DFT results

Calculations on the (0 1 0) Sr4Ru3O12 surface [Pmn2_1] with r2SCAN yield an electron work function of 4.3 eV.

Calculations on CaMgO2 [Pmmn] with DD-r2SCANH yield a minimum direct energy gap less the fundamental gap with the dielectric-dependent hybrid DD-r²SCANH of 0.00 eV.

Calculations on AuScO2 [P6_3/mmc] with an optimally tuned hybrid (PBE-based, with a spin-orbit correction) yield a calculated energy difference ΔEg between the smallest direct and fundamental band gaps using the optimally tuned (OT) hybrid of 0.00 eV.

Calculations on SrGe(BO3)2 [R-3] with HSE06 yield a magnetization M of 0.0 μB/atom.

With an optimally tuned hybrid (PBE-based, with a spin-orbit correction), we obtain for CsSrP [P4/nmm] a calculated energy difference ΔEg between the smallest direct and fundamental band gaps using the optimally tuned (OT) hybrid of 0.17 eV.

With r2SCAN, we obtain for TiTaN [P3m1] a density ρ of 10.48 g/cm^3 and a DOS at the Fermi level of 0.26 per eV per atom.

Calculations on DyPSe4 [P-1] with HSE06 (remark: 4f levels left out) yield a calculated minimum direct energy gap of 2.43 eV and a bandgap calculated with spin–orbit coupling (SOC) of 2.30 eV.

With HSE06, we obtain for Cs2CuNbTe4 [Fddd] a calculated VBM–CBM gap of 1.9 eV.

With r2SCAN+U, we obtain for LiCrP2O7 [C2] a magnetization M of 0.0 μB/atom.

Calculations on InS [P6_3/mmc] with r2SCAN+rVV10 yield a bulk modulus B0 of 32 GPa.

Calculations on half-Heusler YPtSb with r2SCAN yield a calculated minimum direct energy gap of 0.46 eV. Experimentally, it has a band gap of 0.16 eV (high-temperature resistivity).

Calculations on tetragonal CuCr2O4 [I4_1/amd] with r2SCAN+U, with HSE06's ε∞ yield a static k value of 31.

With r2SCAN+U, we obtain for CdNiF6 [R-3] a density ρ of 4.83 g/cm^3 and a decomposition energy (negative if stable) of -68 meV/atom.

With Boltzmann equation in the hybrid HSE06+D3, we obtain for alpha-V2O5 [Pmmn] a lattice thermal conductivity anisotropy κ_max/κ_min at 300 K (HSE06) of 3.9, a fractional contribution of the wave-like channel to κph at T = 300 K (BTE, HSE06 force constants) of 5.21 %, a HSE06 average phonon linewidth-to-frequency ratio at 300 K of 2.3 %, a κL along the lowest-κL direction (HSE06, 300 K) of 2.69 W/mK and an average lattice thermal conductivity at 300 K from the Boltzmann transport equation (HSE06) of 6.53 W/mK. Measurements on it find a thermal conductivity of 4.4 W/(m K) (298 K).

With r2SCAN, we obtain for Zr6MnTe2 [P-62m] a V/N of 22 Å³/atom.

With HSEsol, we obtain for Sr2Cu2ZnO2S2 [I4/mmm] a V/N of 15 Å³/atom.

Calculations on K2SnAs2S6 [P-3] with DD-r2SCANH with spin-orbit coupling yield a minimum direct energy gap less the fundamental gap with the dielectric-dependent hybrid DD-r²SCANH of 0.30 eV.

Calculations on Bi4In2S9 [P-3c1] with derived from AMSET without the carriers' screening of phonons (r2SCAN's bands fitted to HSE06's, with spin-orbit coupling), and from the phonons' Boltzmann equation (r2SCAN+rVV10) yield a maximum p-type thermoelectric figure of merit at 600 K (κL scaled from 300 K) of 0.199.

With r2SCAN+rVV10, we obtain for laitakarite (Bi4Se3) [R-3m] a spectral width of the hyperbolic region of 0.00 eV, a C* value in CIELAB colour space of 6, a CIELAB lightness of 78, a CIE a* of -1, a CIELAB b* of -5 and an integrated solar absorptance A_sol of an optically flat surface of 48 %.

With r2SCAN, we obtain for Ca8Fe3N8 [C2/m] a shear elastic modulus of 48 GPa and a Young's modulus of 122 GPa.

Calculations on Zn2GaO2N [Cmc2_1] with r2SCAN yield a heat of formation of -1.3 eV per atom.

With HSE06, we obtain for In2Ti2O7 [C2/m] a heat of formation of -2.5 eV per atom.

Calculations on Sr2YCu3O7 [Pmmm] with r2SCAN yield a shear elastic modulus of 62 GPa and a Young's modulus of 161 GPa.

Calculations on the (1 1 0) KAlTe2 surface [I4/mcm] with r2SCAN (remark: may be polar) yield a specific surface energy of 0.8 J/m2.

With HSE06, we obtain for Sn3O4 [P4_2/mbc] a calculated VBM–CBM gap of 2.4 eV. When Sn3O4 (phase not stated) is measured, the band gap is 2.9 eV (approximate value).

Calculations on Tl2MnCl4 [P2_1/m] with r2SCAN+rVV10 yield a calculated VBM–CBM gap of 3.3 eV.

With DD-RSH-CAM with spin-orbit coupling, we obtain for GaAlN2 [Pna2_1] a calculated lowest direct band-to-band transition energy minus band gap in DD-RSH-CAM of 0.00 eV.

With r2SCAN, we obtain for Ti2Pd3 [Cmcm] a magnetization M of 0.0 μB/atom.

Calculations on ZnBeO2 [I-42d] with HSE06 yield a lattice contribution to the thermal conductivity at 300 K, maximum over all directions (Boltzmann transport, HSE06) of 27.57 W/mK and a relative increase in HSE06 κph at T = 300 K with all elements monoisotopic of 5.5 %.

Calculations on Tl2SiSe3 [P-1] with r2SCAN+rVV10 yield a magnetization M of 0.0 μB/atom.

Calculations on La4Pt2Bi [Cmcm] with r2SCAN+rVV10 yield a min. plasma freq. over all directions of 1.77 eV, a largest principal plasma frequency of 2.38 eV, a ħω_p,a of 2.18 eV, a Drude plasma frequency for E ∥ b of 1.77 eV, a Drude plasma frequency for E ∥ c of 2.38 eV and a vF (rms) of 2.91 10⁵ m/s.

Calculations on Mg2Pt2Ga [Immm] with r2SCAN yield a heat of formation of -0.8 eV per atom.